[HSEsol] Mg3CdTe4 in P-43m: average volume per atom = 33.3 Å³/atom
[r2SCAN meta-GGA] Sr₆HoSc(BO₃)₆ in #148: electronic dielectric permittivity εel (r2SCAN meta-GGA) = 3.09
[r2SCAN meta-GGA] Ag₂InAlO₄ in #10: E_f = -1.66 eV per atom
[r²SCAN+rVV10] TlAlTe₂ in #140: average volume per atom = 31.0 Å³/atom
[r2SCAN meta-GGA] Rb₂GeTeO₆ in #74: E_f = -1.46 eV per atom
[r2SCAN meta-GGA] BaIrZn₃ in #74: computed band gap = 0.00 eV
[r2SCAN meta-GGA] Mg₄Zn₁₂Te₁₅Se(010) surface in #8: surface energy σ = 0.33 J/m2
[r²SCAN+rVV10] Bi₂SeS₅ in #63: crystal density = 4.59 g/cc, formation energy ΔEcp relative to the most competing phases = 209 meV atom⁻¹, crystal binding energy relative to isolated atoms = 2.97 eV per atom
[r2SCAN meta-GGA] AgMg₂GaS₄(102) surface in #121: ionization potential (IP) = 5.86 eV
[r²SCAN+rVV10] InSbS(100) surface in #12: electron affinity Eea calculated with a semilocal XC functional = 4.10 eV, semilocal ionization energy = 5.12 eV
[r2SCAN meta-GGA] Y₄Zn₃In(011̄2) surface in #166: vacuum work function = 3.19 eV
[r2SCAN meta-GGA] AlB2-type CaSi₂: average volume per atom = 20.4 Å³/atom; vs measured: CaSi2 (P-3m1): volume = 22.25 Å³/atom (diffraction)
[r2SCAN meta-GGA] Cr₂VTe₄ in #12: maximum local magnetic moment = 3.32 μB, magnetization = 0.60 T, spin polarization ratio at the Fermi energy (absolute value) = 98 %, energy advantage of parallel spin alignment over the best alternative arrangement = 14 meV per magnetic atom
[r²SCAN+rVV10, against HSE06's band edges] Ga₇Te₁₀ in #155, Sr_Ga: donor CTL below the CB minimum = 1.33 eV, acceptor level above the VBM = 0.68 eV, depth ΔE of the deepest defect level from the closer of Ec and Ev = 0.68 eV
[HSE06 hybrid DFT] geikielite (MgTiO₃) in #148: energy change ΔE on sulphurisation with H₂S = 0.37 eV per H₂S
[r2SCAN meta-GGA] Tb₄Zn₅Ge₆ in #36: average volume per atom = 20.3 Å³/atom